We ran PET-OMat-S (machine-learned potential) on WMoN2 in P-3m1 and found that its wavenumber of the lowest-lying optical phonon at the Brillouin zone centre (negative if imaginary) is 131.9 1/cm.
When Ni1 Ru1 Si4 in R-3m (under 2.5 GPa pressure) is calculated with PBEsol, the density of states within about 0.2 eV of the Fermi energy is 0.341 states/eV per atom.
We ran PBEsol on Co1 Pt1 Ru1 Si6 in I4mm and found that its average volume per atom is 14.3 Å³/atom.
When Mo1 Se5 Te3 W3 in P3m1 is calculated with PW91, the calculated band-gap energy is 0.19 eV.
We ran r²SCAN on Al3 N4 Y1 in P-43m and found that its hole effective mass (harmonic mean over directions) is 1.458 mₑ.
We ran PBEsol on InScZnO4 in R3m and found that its hole effective mass (harmonic mean over directions) is 1.922 mₑ, its Voigt–Reuss–Hill shear modulus is 53.22 GPa, its E_Hill is 143.4 GPa, its elastic stiffness constant C11 is 248.6 GPa and its elastic stiffness constant C12 is 155.6 GPa.
We ran RPBE on CsGaS2-mC16 in C2/c (biaxially strained by -1.2% in the (001) plane) and found that its total energy per atom referenced to zero strain is 0.582 meV/atom and its mean in-plane stress σ_∥ (positive = tensile) is -0.220 GPa.
When Li1 Pb1 in P4/mmm is calculated with LDA, the calculated band-gap energy is 0.00 eV.
We ran r²SCAN on Ge1 Hf3 O8 in Pmmm and found that its average volume per atom is 11.7 Å³/atom.
In experiments on InAs (F-43m), a = 6.057 Å (zincblende, 298 K) and the density is 5.66 g/cm³ (sphalerite). When zinc-blende InAs in F-43m is calculated with PBE, the a-axis lattice constant is 6.188 Å, the calculated density is 5.318 g/cm³, the nearest-neighbor distance averaged over all atoms is 2.680 Å, the minimum first-shell distance around As is 2.680 Å and the longest As bond length in the first coordination shell is 2.680 Å.
We ran LDA on In1 S2 Se2 Ta1 in Pm and found that its average volume per atom is 22.4 Å³/atom.
When a two-dimensional crystal of ordered Mo0.5W0.5S2 (+3% in-plane uniaxial strain perpendicular to the shortest lattice vector) is calculated with LAK, the ionization potential (IP) is 5.98 eV.
We ran PET-OMAD-S (machine-learned potential) on ordered GaP0.5As0.5 in P3m1 and found that its average volume per atom is 21.4 Å³/atom.
When Mn1 P1 Se3 in C2/m (in the MnPS3 lattice) is calculated with r²SCAN, the magnetic moment is 0.00 μB/atom.
As measured, unstrained BaTiO3 (Pm-3m) has a volume of 13.61 Å³/atom (diffraction). We ran rigid-ion Morse (force field) on cubic BaTiO3 in Pm-3m (-1.2% uniaxial strain along [111]) and found that its average volume per atom is 12.7 Å³/atom.
We ran PET-OMAD-S (machine-learned potential) on stannite-type Cu2CdSnSe4 (biaxially strained by -0.8% in the (001) plane) and found that its total energy per atom referenced to zero strain is 0.532 meV/atom and its mean in-plane stress σ_∥ (positive = tensile) is -0.437 GPa.
We ran rev-vdW-DF2 on O2 Pb1 Sn1 in Pma2 (biaxially strained by +1% in the (001) plane) and found that its hole effective mass (harmonic mean over directions) is 1.256 mₑ, its total energy per atom referenced to zero strain is 0.805 meV/atom and its mean in-plane stress σ_∥ (positive = tensile) is 0.922 GPa.
We ran PBEsol on Al2 B3 N5 in C2 (biaxially strained by -3% in the (001) plane) and found that its electron effective mass is 0.39 mₑ.
We ran TPSS on half-Heusler IrMnSb and found that its calculated band-gap energy is 0.00 eV.
When a two-dimensional crystal of ordered MoS0.5Se1.5 (biaxial strain ε_∥ = +0.75%) is calculated with rSCAN, the electron effective mass is 0.48 mₑ.
When Sn2GeSeTe2 in P-3m1 (-1.6% biaxial strain in the (0001) plane) is calculated with BLYP (remark: doubtful), the total energy per atom referenced to zero strain is 3.689 meV/atom.
We ran HSE06@PBE on 3R-MoS2 in R3m (+0.75% [0001]/[11-20] shear strain) and found that its calculated lowest direct bandgap is 2.275 eV.
We ran PBE on HfZr3O8 in Amm2 (+0.75% uniaxial strain along [010]) and found that its average volume per atom is 11.5 Å³/atom.
We ran LDA (VWN) on Al5GaN6 in P4/mmm (on the lattice of Al5InN6) and found that its calculated lowest direct bandgap is 2.409 eV.
When WVSe4 in P-6m2 is calculated with PBE+D3(BJ), the average volume per atom is 19.6 Å³/atom.
When Cd1 Mn1 Se2 in R-3m is calculated with PBE, the a-axis lattice constant is 3.941 Å, the c-axis length is 19.47 Å, the calculated density is 6.188 g/cm³ and the nearest-neighbor distance averaged over all atoms is 2.761 Å.
When As1 I1 Mg2 in R3m ([11-20] axis strained uniaxially by +1.5%) is calculated with PBEsol, the wavenumber of the lowest-lying optical phonon at the Brillouin zone centre (negative if imaginary) is 38.25 1/cm.
When Al2 C2 Nb3 Ti1 in P-3m1 is calculated with PBE, the average volume per atom is 14.4 Å³/atom.
When unstrained TiO2 (rutile, P42/mnm) is measured, the highest zone-centre phonon is 826 cm⁻¹ (Raman-active B2g mode). When TiO2 in I41/amd (on the lattice of HfO2) is calculated with PBEsol (remark: without LO-TO splitting), the highest phonon wavenumber at q = 0 (without LO–TO splitting) is 474 1/cm.
When O2 S1 Se1 Sr2 in Cc is calculated with vdW-DF-C09, the electron effective mass is 0.71 mₑ.
We ran PBEsol on Li2TaNbO6 in R3 (+1.6% biaxial strain in the (0001) plane, other dimensions held) and found that its hole effective mass (harmonic mean over directions) is 2.046 mₑ, its total energy per atom referenced to zero strain is 3.975 meV/atom and its mean in-plane stress σ_∥ (positive = tensile) is 3.978 GPa.
We ran r²SCAN on Hf1 La1 N1 O2 in Pmma and found that its a-axis lattice constant is 5.942 Å, its unit-cell edge length b is 3.978 Å, its c-axis length is 5.974 Å, its calculated density is 8.547 g/cm³, its nearest-neighbor distance averaged over all atoms is 2.152 Å and its closest interatomic contact involving hafnium is 2.041 Å.